Calculated properties

MnCo4Tl2In in Pmmm
functional: PBEsol
magnetization M: 0.74 μB per atom

GdScO2 in R-3m
functional: LDA+U+SOC
magnetization M: 1.74 μB per atom

rhombohedral TiV2MoO6 in R3
functional: r²SCAN
remark: doubtful
magnetization M: 0.20 μB per atom

cubic CoAl7 in Fm-3m, using the CoPd7 cell parameters
functional: r²SCAN
magnetization M: 0.03 μB per atom

trigonal NbMoSeTe3 in P3m1
functional: vdW-DF-C09
remark: doubtful: a missing or small moment may come from starting with too little spin, or none
magnetization M: 0.00 μB per atom

monoclinic ordered EuHf0.5Zr0.5P2 in P2/m
functional: r²SCAN
remark: not the ground state
magnetization M: 1.70 μB per atom

tetragonal HfCoPt2 in P4/mmm
functional: PBEsol+SOC
magnetization M: 0.21 μB per atom

cubic TiFeNiAl in F-43m, +1.5% (001) biaxial strain
functional: PBEsol+SOC
magnetization M: 0.09 μB per atom

rhombohedral BaRu2Sn in R-3m
functional: SCAN+rVV10
magnetization M: 0.37 μB per atom

monoclinic YVCu2Te4 in P2/m
functional: r²SCAN
magnetization M: 0.28 μB per atom

NbCo5 in F-43m, at 6 GPa
functional: HSE06
magnetization M: 1.38 μB per atom

VFeCoGe in F-43m, on the lattice of VFeCoSi
functional: PBEsol+SOC
magnetization M: 0.48 μB per atom
expt.: unstrained VFeCoGe (alloy, Im-3m): saturation moment per atom 0.4481 μB (100 K, magnetization isotherm to 3 T)

trigonal MgCrTeO6 in P312
functional: PBEsol
magnetization M: 0.22 μB per atom

rhombohedral ordered CrTe1.25Se0.75 in R3
functional: r²SCAN+rVV10
magnetization M: 0.90 μB per atom

hexagonal MnAu5 in P-62m
functional: PBEsol+SOC
magnetization M: 0.72 μB per atom

orthorhombic MnCoB in Ima2
functional: PBEsol
magnetization M: 0.73 μB per atom

cubic MnRhPtAl in F-43m
functional: PBEsol+SOC
magnetization M: 1.13 μB per atom

monoclinic MnNb2O6 in C2/m
functional: PBEsol+U
magnetization M: 0.56 μB per atom

orthorhombic ZrV2O4 in Imma, using the TiV2O4 cell parameters
functional: HSE06
magnetization M: 0.00 μB per atom

wolframite NiWO4, -2% (001) biaxial strain
functional: PBEsol+SOC
remark: not the ground state
magnetization M: 0.33 μB per atom

orthorhombic Ni2Ta4S7O5 in Amm2
functional: MGGAC
magnetization M: 0.09 μB per atom

orthorhombic BaCu3O4 in Cmmm
functional: PBEsol+SOC
magnetization M: 0.06 μB per atom

WFe3 in Pm-3m
functional: OFR2
magnetization M: 0.55 μB per atom

Co3Si in Pm-3m, +0.75% biaxial strain in the (111) plane
functional: LDA (VWN)
magnetization M: 0.38 μB per atom

monoclinic K2CrOCl5 in Cm
functional: rev-vdW-DF2+U
magnetization M: 0.11 μB per atom

monoclinic VSeBr in P21/m, under an applied pressure of 6 GPa
functional: rVV10
remark: doubtful: it relaxed to a cell whose proportions differ from the given one's by over 8%
magnetization M: 0.03 μB per atom

tetragonal VGaFe2 in P4/mmm, using the VGaRu2 cell parameters
functional: PBEsol
magnetization M: 0.00 μB per atom

tetragonal CrO in P42/mmc
functional: r²SCAN+SOC
remark: not the ground state
magnetization M: 1.69 μB per atom

orthorhombic BaTiMnBi2O in Pmmm
functional: AM05+U
magnetization M: 0.79 μB per atom

tetragonal FeCu4S4 in I-42m
functional: LDA
magnetization M: 0.44 μB per atom

orthorhombic MnFeInGa in Pmmm, (010) in-plane biaxial strain of -3%, no out-of-plane cell relaxation
functional: LAK
magnetization M: 1.49 μB per atom

hexagonal TiCoGe in P-62m, -1.2% [11-20] uniaxial strain
functional: optB88-vdW
magnetization M: 0.07 μB per atom